Simulation summary

compound  space group  case  theory  remark  volume [Å³/atom]  expt.
rutile TiO2  -  +1.2% (001) biaxial strain  SevenNet-0 (machine-learned potential)  -  11  unstrained TiO2 (P42/mnm): volume = 10.39 Å³/atom (300 K, diffraction)
Cu3Au-type MnPt3  -  collinear AFM, moments changing sign from one (001) plane to the next  optB88-vdW  -  15  MnPt3 (Pm-3m): volume = 14.80 Å³/atom (diffraction)
Sc5Al2N7  R-3m, #166  -  PBE  -  11  -
ZrTi3O8  Pm  -2% uniaxial strain along [100]  PET-OMat-S (machine-learned potential)  -  18  -
MgZn4S5  R3m, #160  +3% (0001) biaxial strain  PET-OMAD-S+D3(BJ) (machine-learned potential)  -  20  -
SnSi4Ge5  I-4, #82  uniaxial [100] strain of +2%  PET-OMat-S (machine-learned potential)  -  23  -
CaAuNiP2  I-4m2  -  BLYP  -  18  -
GeS2  Pa-3, #205  -  RPBE+D3  -  18  GeS2 (I-42d): volume = 22.88 Å³/atom (diffraction)
TaWAl6  P-6m2, #187  -  PBEsol  -  15  -
layered LiCoO2  R-3m, #166  uniaxial [0001] strain of +3%  SevenNet-0 (machine-learned potential)  -  8  unstrained LiCoO2 (R-3m): volume = 8.06 Å³/atom (diffraction)
rocksalt MgSe  Fm-3m, #225  -  SevenNet-0+D3(BJ) (machine-learned potential)  -  20  -
NbPO5  Cc, #9  -  SevenNet-l3i5 (machine-learned potential)  doubtful: the cell's symmetry or starting geometry may have kept it from a lower structure  12  NbPO5 (P4/n): volume = 11.97 Å³/atom (diffraction)
ScIrSi3  I4mm, #107  -  MACE-MPA-0 (machine-learned potential)  -  16  -
RuMoN2  P3m1, #156  -  PBE  -  10  -
K2TaNbS6  Fm-3m, #225  -  PET-MAD-S 1.6+D3(BJ) (machine-learned potential)  -  23  -
Cs-I  -  uniaxial [001] strain of -2.4%  PBEsol  -  108  unstrained Cs (Im-3m): volume = 110.45 Å³/atom (5 K, diffraction)